Calculated properties

Fe₆PtNi [P4/mmm, #123], -2% biaxial strain in the (001) plane by optB88-vdW → magnetic moment 2.1 μB per atom
Co₇Si₄ [P6̄m2, #187], spins ferromagnetic by LDA → magnetic moment 0.1 μB per atom
La₃MnPbO₈ [Cmcm, #63] by PBE+U → magnetic moment 0.2 μB per atom
MnPtSb [F-43m] by optB86b-vdW → magnetic moment 1.3 μB per atom; vs expt.: saturation moment per atom 1.38 μB (C1b)
CrFe₂Al [Fm3̄m, #225] by PBEsol → magnetic moment 0.2 μB per atom; vs expt.: saturation moment per atom 0.3952 μB (2 K, SQUID)
Sc₂Ni₁₇C₃ [R3̄m, #166] by PBE → magnetic moment 0.0 μB per atom
Nb₂FePt₃ [R3̄m, #166] by r2SCAN (remark: not the ground state) → magnetic moment 0.7 μB per atom
NiInF₅ [Cmcm, #63] by PBE+U → magnetic moment 0.0 μB per atom
VAsBr, nanosheet, on the lattice of TaAsBr by MS2 → magnetic moment 0.3 μB per atom
VMn₂Sn [Ama2, #40] by PBE (remark: doubtful) → magnetic moment 0.7 μB per atom
TiNb₃Co₄ [P4/mmm, #123], +2% biaxial strain in the (001) plane, other dimensions held by LDA → magnetic moment 0.3 μB per atom
Na2MnSiO5 [P4/nmm] by r2SCAN → magnetic moment 0.0 μB per atom
CoCuAl [Imma, #74] by PBE → magnetic moment 0.3 μB per atom
Ni₃TeO₆ [R3, #146] by PBEsol (remark: not the ground state) → magnetic moment 0.6 μB per atom
Heusler Co2MnGa [Fm-3m], -1.5% uniaxial strain along [110] by PBE → magnetic moment 1.0 μB per atom; vs expt.: unstrained Co2MnGa (L21 full Heusler (Cu2MnAl type), Fm-3m): saturation moment per atom 1.012 μB (magnetometry)
ordered FeCo₂In₀.₅Al₀.₅ [R3̄m, #166], +3.6% biaxial strain in the (0001) plane by r²SCAN+rVV10 → magnetic moment 1.3 μB per atom
NiFe [R3̄m, #166] by WC → magnetic moment 1.4 μB per atom; vs expt.: Fe0.5Ni0.5 (alloy, Fm-3m): saturation moment per atom 1.69 μB (experimental value quoted from Swartzendruber et al.)
SbFeO₂F₂ [C2/c, #15], at 2 GPa by LDA → magnetic moment 0.0 μB per atom
MnPtTe2 [Pmma], +2% uniaxial strain along [100], other dimensions held by vdW-DF-cx → magnetic moment 0.8 μB per atom
CrMnO₄ [Cmmm, #65], -2.25% uniaxial strain along [100] by PBEsol → magnetic moment 0.1 μB per atom; vs expt.: unstrained Mn0.5Cr0.5O2 (alloy, orthorhombically distorted rutile, CaCl2 type, Pnnm): saturation moment per atom 0.107 μB
ScIn2Mn3O9 [P-3c1] by r2SCAN → magnetic moment 0.0 μB per atom
ReAsBr [P6̄m2, #187], on the lattice of RePBr by rVV10 → magnetic moment 0.1 μB per atom
ordered MnSe₀.₅Te₀.₅ [P3m1, #156] by PBE (remark: not the ground state) → magnetic moment 2.5 μB per atom
MnCrGe₂ [Fm3̄m, #225] by PBE → magnetic moment 0.7 μB per atom